Formula, Space group, Case, Method, Remark, Result, lab value
Pb5ZnSTe5, P3m1, -, PBEsol, -, computed lowest direct band-gap energy E_dir 0.962 eV, -
C2H6S2, P212121, -, LC-ωPBE, -, computed lowest direct band-gap energy E_dir 10.98 eV, -
xenon, Im-3m, pressurized to 2 GPa, SCAN0, -, computed lowest direct band-gap energy E_dir 8.544 eV, "Xe (solid, Fm-3m) at ambient pressure: band gap 9.28 eV (exciton absorption spectrum)"
ordered Zn0.25Cd0.75S, I-42m, -, HSE06, -, computed lowest direct band-gap energy E_dir 2.322 eV, -
KLaZr2O6, C2/m, -, r²SCAN, -, computed lowest direct band-gap energy E_dir 4.268 eV, -
wurtz-stannite copper zinc silicon sulfide, -, "+1.5% strain along [001], no Poisson relaxation", r²SCAN, -, computed lowest direct band-gap energy E_dir 1.746 eV, "unstrained Cu2ZnSiS4 (wurtz-stannite, Pmn21): smallest direct gap 3.32 eV (300 K)"
Tl2Cu2STe, Amm2, -, r²SCAN, -, computed lowest direct band-gap energy E_dir 0.541 eV, -
Ti2P2O9, P21/c, "+1.6% uniaxial strain along [010], other dimensions held", LDA, -, computed lowest direct band-gap energy E_dir 2.965 eV, -
Hg2Zn5S7, R3m, -, HISS, -, computed lowest direct band-gap energy E_dir 1.829 eV; harmonic mean of the directional hole effective masses 0.542 m_0, -
KYO2, P63/mmc, -, DD-r2SCANH, -, computed lowest direct band-gap energy E_dir 7.065 eV, -
TlCu7O4, C2/m, -, GW (G0W0 from PBEsol), -, computed lowest direct band-gap energy E_dir 0.768 eV, -
HgSb2SeSCl2, Cm, -, DD-RSH-CAM, -, computed lowest direct band-gap energy E_dir 2.161 eV, -
bismuth disulfide, C2/m, -, HSE06+D3, -, computed lowest direct band-gap energy E_dir 1.908 eV, -
ScZrNO2, I212121, pressurized to 8 GPa, vdW-DF-cx, -, computed lowest direct band-gap energy E_dir 2.510 eV, -
B4P3As, Amm2, in the unit cell of B4P3Sb, HSE06, -, computed lowest direct band-gap energy E_dir 2.112 eV, -
bismuthinite (bismuth trisulfide), Pnma, -, OFR2, -, computed lowest direct band-gap energy E_dir 1.459 eV, Bi2S3 (Pnma): smallest direct gap 1.7 eV (electrodeposited film)
Ba2LuScAu2Te6, C2/m, -, HSE06, -, computed lowest direct band-gap energy E_dir 1.191 eV, -
Mo3S4Se2, Cm, at 6 GPa, HSE06+D3, -, computed lowest direct band-gap energy E_dir 1.544 eV, -
CsKI2O6, Pm, +0.75% (001) biaxial strain, DD-RSH-CAM, -, computed lowest direct band-gap energy E_dir 5.869 eV, -
BaGe2As2, P42mc, under +3% shear between [001] and [100], HSE06, -, computed lowest direct band-gap energy E_dir 0.965 eV; energy relative to the unstrained structure 2.418 meV/atom; σ_shear 0.965 GPa, -
ordered inverse spinel magnesium orthotitanate, -, -, HSE06, -, computed lowest direct band-gap energy E_dir 5.289 eV, -
C8H14O4, P1, pressurized to 1.5 GPa, PBEsol+D3, -, computed lowest direct band-gap energy E_dir 5.005 eV, -
AsOF, P21, P21 starting geometry, rev-vdW-DF2, -, computed lowest direct band-gap energy E_dir 4.302 eV, -
CsHgCoH6, P312, at 3 GPa, r²SCAN, -, computed lowest direct band-gap energy E_dir 2.082 eV, -
Au2InGaSe2Te2, C2, -, rVV10, doubtful: the gap is so narrow that the bands may be crossed or inverted, computed lowest direct band-gap energy E_dir 0.036 eV, -
CH3SiNO, Pnma, pressurized to 2 GPa, GW (G0W0 from HSE06), -, computed lowest direct band-gap energy E_dir 9.087 eV, -
Pb2Hf7O16, R-3, -, HSE06, -, computed lowest direct band-gap energy E_dir 4.859 eV, -
C6H2Cl2N2O, P212121, -, DD-r2SCANH, -, computed lowest direct band-gap energy E_dir 4.289 eV, -
Sc3Ag3Te2Se4, C2/m, -, BLYP, -, computed lowest direct band-gap energy E_dir 1.017 eV, -
brannerite-type zinc metavanadate, C2/m, -3% (010) biaxial strain, PBEsol, -, computed lowest direct band-gap energy E_dir 2.084 eV, "unstrained ZnV2O6 (C2/m): smallest direct gap 2.6 eV (powder, diffuse reflectance)"
PNO2F6, C2/m, pressurized to 2 GPa, DD-PBE0, -, computed lowest direct band-gap energy E_dir 9.791 eV, -
C4H9NO2Se, P-1, pressurized to 1.5 GPa, r²SCAN, -, computed lowest direct band-gap energy E_dir 4.327 eV, -